DFT results

With GGA-PBEsol, we obtain for Al3CuNi2(110) (space group P4/mmm) (d_slab = 6.1 Å) a density of states within about 0.2 eV of the Fermi level of 0.435 states/eV per atom. With GGA-PBEsol, we obtain for AgGaSc (space group P-62m) an energy of formation of -0.5 eV/atom. Calculations on Nb9Se2Te4 (space group C2/m) with r²SCAN+D3(BJ) yield a volume of 21 Å³/atom. Calculations on CoCu7 (space group P21/m) with MEAM (force field) yield a volume of 12 Å³/atom. Calculations on neutral Se_S (site 4 of 6) in MoS3SeTa (space group P3m1) (36-atom simulation cell) with r²SCAN+D3(BJ) yield a density of states within about 0.4 eV of the Fermi level of 0.349 states/eV per atom. Calculations on NScTi (space group Pnma) with HSE06 yield a calculated band gap of 0.0 eV. With HSE06, we obtain for AuCa6Pt5(001) (space group Immm) (d_slab = 22.0 Å) a work function of 2.9 eV. Calculations on AgAu3(100) (space group I4/mmm) (d_slab = 4.1 Å) with HISS (remark: doubtful: it includes the strain energy of another functional's geometry) yield a surface energy of 1.0 J/m2. With r²SCAN, we obtain for O_B (6-fold site) in B4Ir3Zr (space group P63/m) (on 1 of 16 sublattice sites) a substitution energy of 0.4 eV. With GGA-PBEsol, we obtain for Mo_Ta in CuGa2Ta (space group P4/mmm) (on 1 of 8 sublattice sites) a substitution energy of 0.6 eV. With r²SCAN+D3(BJ), we obtain for an ultrathin sheet of BiSbSc2Te6 (space group Pm) (thickness 1 layer) (remark: doubtful) an ionization energy of 6.0 eV. Calculations on the (100) surface of Mn3Si (space group Pmmn) (10.2 Å film) with r²SCAN (remark: doubtful: it includes the strain energy of another functional's geometry) yield a surface energy of 2.2 J/m2. With GGA-PBEsol, we obtain for the (101) surface of Sc2Rh4Pt2B (space group I4/mmm) (18.4 Å film) a density of states within about 0.2 eV of the Fermi level of 0.877 states/eV per atom. Calculations on Al_Zn in InS3YZn (space group Cmcm) (on 1 of 6 sublattice sites) with PET-MAD-S 1.6 (machine-learned potential) yield a substitution energy of -0.4 eV. Calculations on Ge_Cu (site 2 of 2) in enargite-type Cu3S4Sb (on 1 of 12 sublattice sites) with r²SCAN yield a substitution energy of 0.6 eV. With GGA-PBEsol, we obtain for AgAu8Pd2 (space group C2/m) a density of states within about 0.4 eV of the Fermi level of 0.326 states/eV per atom. With LDA, we obtain for PbSnTi6 (space group F4132) a density of states within about 0.4 eV of the Fermi level of 1.449 states/eV per atom. Calculations on NiRu4Y5(110) (space group P4/mmm) (d_slab = 7.1 Å) with HSE06 yield a work function of 3.7 eV. With optB88-vdW, we obtain for neutral Cu_i in AlCrF6 (space group R-3) (32-atom host supercell, chemical potentials taken from the elemental phases) (remark: doubtful: it includes the strain energy of another functional's geometry) a defect formation energy of 3.0 eV. Calculations on CaCdO6TeZn (space group R3) with GGA-PBEsol yield a volume of 12 Å³/atom. Calculations on MgSc5SnZr (space group Amm2) with AM05 (remark: doubtful: it includes the strain energy of another functional's geometry) yield an energy of formation of -0.2 eV/atom. As measured, Fe3Ge (P63/mmc) has an ordered moment of 2 μB (hexagonal kagome, Mn3Sn type, for Fe). Calculations on D019 Fe3Ge (space group P63/mmc) with HSE06 yield a density of states within about 0.2 eV of the Fermi level of 0.300 states/eV per atom, a spin polarisation near the Fermi level of -21.08 % and a largest spin moment on one atom of 2.852 μB. Calculations on Au5CoSn2 (space group Pm) with HSE06 yield a density of states within about 0.4 eV of the Fermi level of 0.277 states/eV per atom, a spin polarisation near the Fermi level of -1.78 % and a largest spin moment on one atom of 1.934 μB. With MACE-MPA-0 (machine-learned potential), we obtain for a neutral V-on-In antisite in V2Ru3In (space group P4/mmm) (24-atom cell, from the pure elements) a defect formation energy of 0.2 eV. Calculations on a thin film exposing the (100) face of Ge2La2Sc (~8 Å thick, indexed on the ordered crystal's axes, outermost La replaced by Lu) with r²SCAN+SOC yield a density of states within about 0.2 eV of the Fermi level of 0.788 states/eV per atom. With r²SCAN, we obtain for a (0001) film of AuCu2Sn4 (about 9 Å thick (on the ordered crystal's own axes)) a work function of 4.5 eV. Calculations on the (11-20) surface of Pt3Ag (space group R-3m) (4.1 Å film) with HSE06 yield a density of states within about 0.2 eV of the Fermi level of 0.780 states/eV per atom. With r²SCAN, we obtain for Au4AgCu2Sn5 (space group P3m1) a lattice constant a of 4.251 Å and a lattice constant c of 16.13 Å. Calculations on neutral V_Ga (site 3 of 3) in Ga8Mg2Pd (space group P4/mmm) (33-atom host supercell, chemical potentials taken from the elemental phases) with HSE06 (remark: doubtful: it includes the strain energy of another functional's geometry) yield a defect formation energy of 0.5 eV. With DD-r²SCANH, we obtain for Cs substituting for Rb in RbK4CuO2Se (space group P4/mmm) (1 in 4) (remark: doubtful) a calculated widest gap near the Fermi level of 3.923 eV. With GGA-PBEsol, we obtain for BiTe2Y3(010) (space group C2/m) (d_slab = 13.0 Å) a work function of 3.1 eV. Calculations on neutral V_O in CoO6PbRu (space group P312) (27-atom simulation cell) with GGA-PBEsol (remark: doubtful) yield a density of states within about 0.4 eV of the Fermi level of 0.591 states/eV per atom, a spin polarisation near the Fermi level of 9.70 %, a net spin moment of the cell of 2.429 μB and a largest spin moment on one atom of 0.569 μB.